compound & symmetry & system & experiment & functional & remark & result \\
\hline
NbMoW$_2$Ru$_4$Co$_8$ & I4mm, #107 & - & - & GGA-PBEsol & - & density of states N(E) averaged over approximately E$_F$ ± 0.4 eV 0.896 states/eV per atom \\
Be$_8$HfTa$_3$ & Fmmm, #69 & - & - & r²SCAN & - & density of states N(E) averaged over approximately E$_F$ ± 0.4 eV 0.326 states/eV per atom; Voigt–Reuss–Hill shear modulus 145.3 GPa; Hill-averaged Young's modulus 337.3 GPa; ν$_H$ 0.160; speed of sound (longitudinal, polycrystalline) 6.197 km s⁻¹; speed of sound (shear waves, polycrystal) 3.941 km s⁻¹ \\
In$_2$SnGeGa$_2$S$_6$ & Amm2, #38 & - & - & r²SCAN & - & density of states N(E) averaged over approximately E$_F$ ± 0.4 eV 0.333 states/eV per atom \\
TaWS$_2$Te$_2$ & P3m1, #156 & - & - & LDA & doubtful: the average over energy may be far from the value at the Fermi level itself, and can even change the other way & density of states N(E) averaged over approximately E$_F$ ± 0.4 eV 0.498 states/eV per atom \\
VSn$_2$ & Fddd, #70 & - & - & BEEF-vdW & - & density of states N(E) averaged over approximately E$_F$ ± 0.4 eV 0.741 states/eV per atom; ΔE relative to P6422 -209.3 meV atom⁻¹ \\
AlB2-type chromium diboride & - & ε_[0001] = -1%, uniaxial & CrB2 (P6/mmm): ordered moment = 0.5 μB (for Cr, in a cycloidal order, by neutron scattering, on a very thin sample) & rVV10 & - & density of states N(E) averaged over approximately E$_F$ ± 0.4 eV 0.694 states/eV per atom; maximum local spin moment 1.329 μB; E$_{strain}$ 0.765 meV atom⁻¹; uniaxial stress (tension positive) -3.260 GPa \\
Mn$_3$Zn$_{11}$ & Immm, #71 & - & - & LDA & - & density of states N(E) averaged over approximately E$_F$ ± 0.4 eV 0.537 states/eV per atom; DOS spin polarization near E$_F$ -26.86 %; maximum local spin moment 3.146 μB \\
NbW3Se7Te & P3m1 & - & - & HSE06+D3(BJ) & - & density of states N(E) averaged over approximately E$_F$ ± 0.4 eV 0.229 states/eV per atom \\
MgZrCuRh & P$\bar{4}$2m, #111 & - & - & HSE06 & - & density of states N(E) averaged over approximately E$_F$ ± 0.4 eV 0.508 states/eV per atom \\
HfZr7C4O & R3m & - & - & LDA & - & density of states N(E) averaged over approximately E$_F$ ± 0.4 eV 0.406 states/eV per atom \\
FeNi$_7$B$_4$ & Cmm2, #35 & +1.5% shear, axes [001] and [010] & - & PBEsol+SOC & - & density of states N(E) averaged over approximately E$_F$ ± 0.4 eV 0.707 states/eV per atom; maximum local spin moment 1.646 μB; largest magnitude of the atomic orbital moment μ$_L$ 0.023 μB \\
SrLa2Pd9 & R-3m & - & - & GGA-PBEsol & - & density of states N(E) averaged over approximately E$_F$ ± 0.4 eV 0.587 states/eV per atom \\